Calculated properties

MACE-MPA-0 (machine-learned potential) predicts that NiCoB₂ in P2₁/m has a bulk modulus B0 of 254 GPa.
SevenNet-0 (machine-learned potential) gives Ag₃Cu₃Sn₂ in Amm2 (uniaxially strained by +0.5% along [010]) an atomic volume of 17.0 A^3/atom.
PBE predicts that Ba₄TeSe₃ in Pm3̄m has an average electron effective mass of 0.41 m_e.
PBEsol predicts that Hg₄Cr₂As₃I₃ in Pm (spin polarization neglected) has a density ρ of 7.828 g/cc and a mean nearest-neighbour distance of 2.517 Å.
WC gives NiCo2Al3 in P-3m1 a computed band gap of 0.00 eV.
LDA gives CrNbO4 in I-4m2 a net magnetic moment μ of 0.49 μ_B/atom.
PBE gives sinoite (Si₂N₂O) (+2.4% [100] uniaxial strain, lateral dimensions fixed) an average electron effective mass of 0.47 m_e.
MACE-MPA-0 (machine-learned potential) gives Pb₃SnNb₂O₉ in P4/mmm a minimum optical phonon frequency ω_min at the Γ point (imaginary modes negative) of -66.13 cm⁻¹.
PBEsol predicts that RuNiAl2 in P4/mmm has an atomic volume of 12.5 A^3/atom.
r2SCAN predicts that clinoenstatite (MgSiO₃) in P2₁/c (-0.8% equibiaxial strain in (010)) has an average electron effective mass of 0.44 m_e.
LDA gives RbHgBr₃ in Pm3̄m an average DOS within approximately ±0.2 eV of the Fermi level of 0.145 states/eV per atom, a Voigt–Reuss–Hill shear modulus of 11.12 GPa, a VRH Young's modulus of 30.05 GPa, a C11 of 59.79 GPa, a C12 of 20.49 GPa and a C44 of 7.45 GPa.
PBE gives SnSi4C5 in R3m (+4.5% shear strain between [1-100] and [0001]) a hole conductivity effective mass (directional harmonic mean) of 0.613 m_e, a ΔE vs. the undeformed cell of 9.172 meV/atom and a shear stress σs of 5.654 GPa.
GFN1-xTB (tight binding) predicts that Ge₇C in P4̄3m has a minimum optical phonon frequency ω_min at the Γ point (imaginary modes negative) of 69.67 cm⁻¹.
HSE06@PBE gives PbSnF₂Br₂ in P4mm (at the lattice parameters of PbSnF₂Cl₂) a computed band gap of 2.77 eV.
PBE gives YTe in F4̄3m a density ρ of 4.445 g/cc, a mean nearest-neighbour distance of 2.973 Å, a cell length a of 6.865 Å and a shortest interatomic distance involving Y of 2.973 Å.
PBEsol predicts that MoAg in Cmmm (-2.4% equibiaxial strain in (010)) has an atomic volume of 15.4 A^3/atom.
PBEsol predicts that Ti₃Mo₃C₂N₄ in P3̄m1 (remark: without LO-TO splitting) has a highest optical phonon frequency at Γ of 659 cm⁻¹.
revPBE gives ZnF₂ in Fm3̄m an E − E_rutile of 161.8 meV/atom.
MACE-MPA-0 (machine-learned potential) predicts that PbSi₆C₇ in R3m has a Voigt–Reuss–Hill shear modulus of 121.1 GPa, a VRH Young's modulus of 303.2 GPa, a C11 of 388.1 GPa, a C12 of 119.9 GPa, a C13 of 99.22 GPa and a C33 of 419.2 GPa.
PET-OMat-S (machine-learned potential) gives Cd₅Se₄Te in I4̄m2 (remark: without LO-TO splitting) a highest optical phonon frequency at Γ of 181 cm⁻¹.
MACE-MPA-0 (machine-learned potential) gives CuVTeSe in Pmm2 (remark: doubtful: it relaxed to a cell whose proportions differ from the given one's by over 8%) a Voigt–Reuss–Hill shear modulus of 8.47 GPa, a VRH Young's modulus of 23.94 GPa, a ν_VRH of 0.413, a vL (polycrystal) of 3.292 km/s, a transverse acoustic velocity vT in polycrystalline form of 1.266 km/s and a Debye temperature derived from elastic moduli of 145.7 K.
PET-OMat-S (machine-learned potential) gives BaGa₂ZrO₆ in P4/mmm an atomic volume of 11.8 A^3/atom.
rigid-ion Morse (force field) gives BaSrTiSnO₆ in P4₂/mmc (remark: doubtful: the cells may differ in a second way, such as a distortion that only some of them made, so their differences needn't come from the stated change) an atomic volume of 13.1 A^3/atom.
PBE gives TaNbC₂ in Pmm2 (at the lattice parameters of TaNbN₂) an average DOS within approximately ±0.2 eV of the Fermi level of 0.743 states/eV per atom and an avg. Fermi velocity vF of 3.853 10⁵ m/s.
r2SCAN+rVV10 predicts that InS in P6₃/mmc (P63/mmc starting geometry) (remark: doubtful: it includes the strain energy of another functional's geometry) has a formation energy per atom of -0.74 eV per atom. In the lab, InS (Pnnm) shows a formation enthalpy of -33 kcal/mol, or -0.716 eV/atom (298 K).
PBEsol gives SnGe₅Si₂ in P3m1 (P3m1 ordering, 40% unlike pairs) an atomic volume of 23.4 A^3/atom.
SevenNet-0 (machine-learned potential) predicts that B2 MgPd has an atomic volume of 16.2 A^3/atom. As measured, it has a volume of 15.78 Å³/atom (diffraction).
PBE predicts that TiSiO₄ in Pmn2₁ (remark: doubtful: it includes the strain energy of another functional's geometry) has a formation energy per atom of -2.71 eV per atom.
PET-MAD-S 1.6 (machine-learned potential) gives LuAl₃C₃ in P6₃/mmc an atomic volume of 12.1 A^3/atom.
SevenNet-l3i5 (machine-learned potential) predicts that VWTi₂O₈ in Pmmm (remark: doubtful: it relaxed to a cell whose proportions differ from the given one's by over 8%; without LO-TO splitting) has a highest optical phonon frequency at Γ of 708 cm⁻¹.
PBEsol gives HfZrTiN₃ in P3m1 an average DOS within approximately ±0.2 eV of the Fermi level of 0.354 states/eV per atom.
MACE-MPA-0 (machine-learned potential) predicts that SnGeTe₂ in Cm has an atomic volume of 30.9 A^3/atom.